rev-vdW-DF2 gives 1T-FeCl₂ (No. 164) a magnetic moment of 0.00 μB per atom. In the lab, FeCl2 (R-3m) shows a saturation moment per atom of 1.467 μB (single crystal, in a saturating field, 4.2 K, saturation magnetisation above the metamagnetic transition).
WC predicts that L12 Ni3Pt (Pm-3m) has a magnetic moment of 0.64 μB per atom. In the lab, it shows a saturation moment per atom of 0.38 μB (Cu3Au type (L1_2), ordered, annealed, ordered; extrapolated to 0 K).
PBE predicts that VTaO₄ (No. 113) (spin-polarized, FM) has a magnetic moment of 0.33 μB per atom.
r2SCAN gives Mn₆K₂O₇ (No. 136) a magnetic moment of 0.00 μB per atom.
r2SCAN+rVV10 gives MoVTe₄ (No. 187) (at the lattice parameters of TaMoTe₄) a magnetic moment of 0.17 μB per atom.
LDA predicts that Mo₂Fe (No. 164) (P3̄m1 configuration, 67% heteroatomic pairs) has a magnetic moment of 0.61 μB per atom.
r2SCAN gives MnFe2Pd4Ni5 (Pmm2) (+1.2% biaxial strain in the (100) plane) a magnetic moment of 1.25 μB per atom.
PBEsol predicts that Ga₂Co₃Fe₃C (No. 99) ((001) biaxial strain, ε_∥ = +1%, ε_⊥ = 0) has a magnetic moment of 0.81 μB per atom.